DFT results

## Al6TeO12 (space group No. 148)
r2SCAN results
volume: 9 Å³/atom

## Zn4CuCaBaGe3 (space group No. 115), -1.5% equibiaxial strain in (001)
r2SCAN results
lattice constant a: 4.211 Å
lattice constant c: 21.89 Å
density: 6.160 g/cm³
mean distance to the nearest neighbour: 2.661 Å
shortest distance from Zn to its first shell of neighbours: 2.448 Å
longest distance from Zn to its first shell of neighbours: 2.787 Å

## Ag2GeS3 (space group Cmc21), -2.4% uniaxial strain along [010]
SOGGA results
calculated smallest direct gap: 0.628 eV
experiment: unstrained Ag2GeS3 (Cmc21): smallest direct gap = 2.13 eV (powder, UV-vis diffuse reflectance)

## Si3Ge2Sn (space group No. 119)
PBEsol results
bulk modulus: 74 GPa

## CH4As2O (space group No. 113), under 3 GPa
HSE06+D3(BJ) results
remark: doubtful
mean electron mass: 0.67 m_e

## MnLiK2H6 (space group No. 164)
evGW0@r2SCAN results
remark: doubtful
calculated band gap: 2.9 eV

## Bi3PS3Te3 (space group No. 6)
HSE06 results
calculated smallest direct gap: 0.458 eV

## Al2InZr (space group No. 123)
HSE06 results
calculated band gap: 0.0 eV

## LaSH (space group P-6m2), at 3 GPa
LDA results
mean electron mass: 0.35 m_e

## Hg3CdTe4 (space group No. 31), -1.5% equibiaxial strain in (001)
Stillinger-Weber (force field) results
energy relative to the unstrained cell: 3.453 meV/atom
mean in-plane stress, positive in tension: -1.106 GPa

## Zn3Pt (space group No. 139)
PET-OMat-S (machine-learned potential) results
volume: 14 Å³/atom

## Ti5Mg2 (space group C2/m)
PET-OMat-S (machine-learned potential) results
shear modulus (Hill average): 40.45 GPa
Young's modulus (Hill average): 102.9 GPa
Poisson's ratio (Hill average): 0.272
longitudinal speed of sound in a polycrystal: 5.864 km/s
transverse speed of sound in a polycrystal: 3.283 km/s
elastic Debye temperature: 413.6 K

## NiAl4 (space group I4/m), -1.2% biaxial strain in the (001) plane
PET-OMat-S (machine-learned potential) results
energy relative to the unstrained cell: 2.032 meV/atom
mean in-plane stress, positive in tension: -1.901 GPa

## CrSiO3 (space group No. 51)
DD-r2SCANH results
remark: not the ground state
net moment: 0.8 μB/atom

## GaAl2Zn3Au3Ta3 (space group No. 2)
r2SCAN+SOC results
density of states within about 0.4 eV of the Fermi level: 0.381 states/eV per atom

## ZrMn2CSi (space group No. 63), in the ferromagnetic phase
r2SCAN results
remark: doubtful
net moment: 0.7 μB/atom